## magnesium hexafluorotitanate (MgTiF6) (#148), Bi atom occupying a Mg lattice site, 1 in 4
r2SCAN results
computed widest gap near the Fermi level: 3.937 eV
computed gap between filled and empty levels: 0.000 eV

## RbPS3(110) (#71), 16.1 Å film
PBEsol results
surface energy: 0.07 J/m²

## YInO3 (P63cm), Cu substituting for In, 1 in 6
r²SCAN+rVV10 results
remark: doubtful
computed widest gap near the Fermi level: 1.418 eV
measured: undoped YInO3 (P63cm): band gap 3.8 eV (powder, diffuse reflectance edge)

## L12 TiPd3 (#221), Mn atom occupying a Ti lattice site, 1 in 8
PET-OMat-S (machine-learned potential) results
substitution energy: 1.18 eV